Compound & Symmetry & Case & Method & Remark & Result & expt. \\
\hline
ordered ZrS$_{2}$Br$_{1.5}$Cl$_{0.5}$ & P1, No. 1 & - & LDA & doubtful: it includes the strain energy of another functional's geometry & formation energy -1.51 eV per atom & - \\
Ti$_{2}$Si$_{3}$C$_{5}$ & P3m1, No. 156 & - & r²SCAN & - & atomic volume 11.4 Å³/atom & - \\
cubic Y$_{2}$O$_{3}$ & - & - & HSE06 & - & atomic volume 14.8 Å³/atom & volume = 14.87 Å³/atom (diffraction) \\
PtPdIn & C2/m, No. 12 & - & HSE06 & - & atomic volume 16.6 Å³/atom & - \\
NaLi2BiI6 & R3 & +1.5% biaxial strain in the (0001) plane & r2SCAN+D3(BJ) & - & calculated smallest valence-to-conduction band gap at the same k-point 3.053 eV & - \\
CeScSi & I4/mmm, No. 139 & ε$_{biax}$ = -3% in the (001) plane, all other strains zero & SevenNet-0 (machine-learned potential) & - & strain energy E$_{s}$ 19.68 meV atom⁻¹; average in-plane stress (tensile positive) -4.682 GPa & - \\
hcp Sc & - & - & r²SCAN & - & cell length a 3.332 Å; c 5.197 Å; density 2.988 g/cc; mean nearest-neighbor separation 3.233 Å; avg. distance from Sc to its 12 NNs 3.282 Å & a = 3.308, c = 5.267 Å (hcp, 298 K), density = 3.02 g/cm³ (293 K) \\
NiAgIn$_{4}$ & P4/mmm, No. 123 & - & PBEsol & - & lowest Γ-point phonon frequency excluding acoustic modes (imaginary reported as negative) 73.82 cm^-1 & - \\